At the DFT-PBEsol level, LiAlSn₂O₆ (space group No. 146) ((0001)-plane biaxial strain: +1.2%) (remark: doubtful) shows an orientationally averaged effective hole mass (harmonic average) of 1.971 m_0.

At the SevenNet-l3i5 (machine-learned potential) level, Sc3AlC (space group Pm-3m) (on the lattice of Ti3AlC) (remark: without LO-TO splitting) shows a highest phonon wavenumber at q = 0 (without LO–TO splitting) of 514 1/cm.

According to PET-OMAD-S+D3(BJ) (machine-learned potential), 4H-SiC (space group No. 186) ((0001)-plane biaxial strain: -2.4%) has an E_strain of 22.54 meV atom⁻¹ and a half-trace of the in-plane stress tensor (compression negative) of -15.38 GPa.

At the DFT (LDA) level, Ca₂TiGeN₄ (space group No. 82) ((001)-plane biaxial strain: -3%) shows an orientationally averaged effective hole mass (harmonic average) of 1.875 m_0.

At the PBE+D3 level, alpha-cristobalite SiO₂ shows a cell volume per atom of 13.9 Å³/atom. Measurements on it find a volume of 14.11 Å³/atom (10 K, diffraction).

According to DFT-PBEsol, SnSi3 (space group P-4m2) has a unit cell dimension a of 4.026 angstrom, a c-axis length of 5.731 angstrom, a mass per unit volume of 3.627 g cm⁻³ and a nearest-neighbor distance averaged over all atoms of 2.432 angstrom.

At the DFT-PBEsol level, NbBSi2 (space group R3m) shows an average DOS within approximately ±0.2 eV of the Fermi level of 0.413 states/eV per atom and a mean Fermi velocity ⟨v_F⟩ of 5.321 10⁵ m/s.

At the GFN1-xTB (tight binding) level, GaAl2P3 (space group Cc) (+3.6% biaxial strain in the (010) plane) shows an E_strain of 23.81 meV atom⁻¹ and a half-trace of the in-plane stress tensor (compression negative) of 4.664 GPa.

According to DFT (LDA), Al₇PAs₅Sb (space group No. 160) has an electron effective mass m* of 0.35 m_0.

According to DFT-PBEsol, Ba3ZrPb2O9 (space group P-3m1) has a mass per unit volume of 7.705 g cm⁻³, a nearest-neighbor distance averaged over all atoms of 2.276 angstrom, a unit cell dimension a of 5.997 angstrom, a c-axis length of 7.347 angstrom and a mean distance d_avg of the 6 nearest atoms from the Pb site of 2.146 angstrom.

According to optB86b-vdW, NbSn2S4Se2 (space group P3m1) has an average DOS within approximately ±0.2 eV of the Fermi level of 0.279 states/eV per atom.

At the DFT-PBE level, Ta₂Si (space group No. 140) shows a cell volume per atom of 16.2 Å³/atom.

At the Tersoff (force field) level, CSi3 (space group P3m1) shows a cell volume per atom of 14.5 Å³/atom.

At the PET-OMat-S+D3(BJ) (machine-learned potential) level, ordered MgTe₀.₇₅Se₀.₂₅ (space group No. 215) shows a bulk elastic modulus of 40 GPa.

According to DFT-r2SCAN, AuAg2Cu2In7 (space group P2) (-1% biaxial strain in the (001) plane) has a computed bandgap energy of 0.00 eV.

According to DFT-r2SCAN, ordered Zr₀.₂₅Ti₀.₇₅O₂ (space group No. 10) has a min. O–1NN distance of 1.961 angstrom and a d_max from O to its first coordination shell of 2.120 angstrom.

According to DFT-PBE, YScO3 (space group P63/mmc) has a computed bandgap energy of 3.21 eV. In experiments on YScO3 (amorphous), the band gap is 6.0 eV (film).

At the PET-OMat-S (machine-learned potential) level, Hf₂TiN₂O (space group No. 139) (at a pressure of 12 GPa) shows a cell volume per atom of 10.6 Å³/atom.

According to DFT-r2SCAN, Ni₃Pd₃Sn₂ (space group No. 25) (keeping the Ni₃Cu₃Sn₂ lattice) has an average DOS within approximately ±0.2 eV of the Fermi level of 0.451 states/eV per atom.

According to DFT-r2SCAN, cubic BaPbO₃ (space group No. 221) (remark: doubtful) has an average DOS within approximately ±0.2 eV of the Fermi level of 0.101 states/eV per atom.

According to r²SCAN+D3(BJ), GaP has a cell volume per atom of 20.3 Å³/atom. As measured, it has a volume of 20.24 Å³/atom (diffraction).

At the vdW-DF2 level, NiIn2SnO6 (space group P-6m2) shows a computed bandgap energy of 0.00 eV.

According to DFT-PBE, PrFeNi₃B (space group No. 191) has a cell volume per atom of 13.2 Å³/atom.

According to DFT-PBEsol, a free-standing 2D crystal of TaSnS₄ (-0.75% in-plane uniaxial strain perpendicular to the shortest lattice vector) has a unit cell dimension a of 3.505 angstrom, a b-axis length of 6.378 angstrom, a nearest-neighbor distance averaged over all atoms of 2.477 angstrom, a vertical height h between the lowest and highest atoms of 2.892 angstrom, a min. S–1NN distance of 2.443 angstrom and a d_max from S to its first coordination shell of 2.617 angstrom.

At the r²SCANh level, ordered Ge₀.₉Si₀.₁ (space group No. 119) (sheared by +2.25% between the [100] and [001] axes) (remark: doubtful: the step to a band edge, which was taken from another method's bands, may not hold here) shows a computed lowest direct band-gap energy E_dir of 0.935 eV.

According to LDA+SOC, Hf2SiGe (space group Pmmm) (on the lattice of Ti2SiGe) has an average DOS within approximately ±0.2 eV of the Fermi level of 0.331 states/eV per atom.

According to DFT (LDA), W₃Ge₂Si₄ (space group No. 42) (under uniaxial strain of +2.4% in the [010] direction) has a computed bandgap energy of 0.00 eV.

According to LAK, zinc blende GaN (space group No. 216) (at a pressure of 3 GPa) (remark: without LO-TO splitting) has a highest phonon wavenumber at q = 0 (without LO–TO splitting) of 563 1/cm. Experimentally, GaN (F-43m) at ambient pressure has a highest zone-centre phonon of 552 cm⁻¹.

According to r²SCAN+D3(BJ), InBN2 (space group R3) has a cell volume per atom of 12.2 Å³/atom.

According to GFN1-xTB (tight binding), InP (sheared by +3.6% between the [110] and [001] axes) (remark: without LO-TO splitting) has a highest phonon wavenumber at q = 0 (without LO–TO splitting) of 336 1/cm. When unstrained InP (zincblende, F-43m) is measured, the highest zone-centre phonon is 308.2 cm⁻¹ (4.2 K, quoted from earlier work).

According to r²SCAN+rVV10, TaMoPt2Se8 (space group P-6m2) (+1.6% uniaxial strain along [1-100]) has a cell volume per atom of 21.8 Å³/atom.

According to PET-OMat-S (machine-learned potential), SnGe3 (space group P3m1) (+1.6% biaxial strain in the (0001) plane) has a cell volume per atom of 27.8 Å³/atom.